DFT results

According to HSE12, Sr2ZnMoO6 (I4/m) has a computed smallest direct gap of 4.332 eV.
At the r2SCAN+SOC level, Cd4HgS4Se (R3m) shows a computed smallest direct gap of 0.729 eV.
At the HSE06 level, Au3NbTe4 (P-43m) (-3% biaxial strain in the (110) plane, other dimensions held) shows a computed smallest direct gap of 1.711 eV.
At the HSEsol level, BeZn4SeTe4 (Imm2) (+0.5% biaxial strain in the (100) plane) shows a computed smallest direct gap of 2.228 eV.
As measured, Y2O3 (Ia-3) at ambient pressure has a band gap of 5.6 eV (approximate value). At the DD-r2SCANH level, yttria (Pbcn) (at 20 GPa) shows a computed smallest direct gap of 7.242 eV.
At the HSE06 level, Ag2GeS2Te (Cmc21) shows a computed smallest direct gap of 1.429 eV.
At the HSEsol level, Al2ZnSnN4 (Pm) shows a computed smallest direct gap of 2.042 eV.
According to HSE06, MgSc2HfN4 (P2/m) (+2% uniaxial strain along [100]) has a computed smallest direct gap of 0.693 eV.
At the PBEsol0 level, Hg2Zn4S3Te3 (P3m1) shows a computed smallest direct gap of 0.614 eV.
According to GW (G0W0 from PBEsol), Ga2S2Te (Cc) (+3% uniaxial strain along [100]) has a computed smallest direct gap of 2.779 eV.
According to TPSS, Li2GeSSe2 (Imm2) has a computed smallest direct gap of 0.539 eV.
At the PBEsol level, HgZn4Te5 (R3m) (at 1 GPa) shows a computed smallest direct gap of 0.490 eV.
At the rVV10 level, Bi2STeCl2 (P3m1) shows a computed smallest direct gap of 0.977 eV.
According to evGW0@r2SCAN, AuGeAs (R3m) (on the lattice of AuSiAs) has a computed smallest direct gap of 1.914 eV.
At the HSE06 level, Ca6ZrSe8 (Fm-3m) (+2.4% biaxial strain in the (111) plane, other dimensions held) shows a computed smallest direct gap of 2.577 eV.
According to HSE06, CsAcS2 (P63/mmc) has a computed smallest direct gap of 3.768 eV.
At the HISS level, AuGaTe2 (I-42d) shows a computed smallest direct gap of 0.685 eV and a hole mass (harmonic mean over directions) of 0.118 m_e.
At the HSE06+D3 level, AgNCO (Cmcm) (+2% biaxial strain in the (100) plane) (remark: doubtful: it relaxed to a cell whose proportions differ from the given one's by over 8%) shows a computed smallest direct gap of 3.587 eV, an energy relative to the unstrained cell of 1.124 meV/atom and a mean in-plane stress, positive in tension of 0.562 GPa.
Measurements on unstrained CaIn2O4 (Pnma) find a band gap of 3.2 eV (powder, approximate, RuO2-loaded photocatalyst). According to HSE06, calcium indate (Fd-3m) (-2.4% biaxial strain in the (001) plane) has a computed smallest direct gap of 3.573 eV, an energy relative to the unstrained cell of 6.580 meV/atom and a mean in-plane stress, positive in tension of -3.157 GPa.
At the PBEsol+D3(BJ) level, Zn5S2Te3 (I-4m2) shows a computed smallest direct gap of 1.235 eV.
In the lab, Nb2O5 (orthorhombic, Pbam) shows a band gap of 3.5 eV. At the DD-r2SCANH level, niobium(V) oxide (Fdd2) shows a computed smallest direct gap of 7.852 eV.
At the HSE06 level, Ba2CaPbTe4 (P2/m) shows a computed smallest direct gap of 2.577 eV.
Measurements on unstrained Sb2O3 (Pccn) find a band gap of 3.32 eV (powder, UV-Vis diffuse reflectance). According to evGW0@r2SCAN, antimony(III) oxide (P21/c) (-1.2% biaxial strain in the (010) plane) has a computed smallest direct gap of 3.740 eV.
At the HSE06 level, SrCaZr2O6 (Pmc21) shows a computed smallest direct gap of 5.553 eV.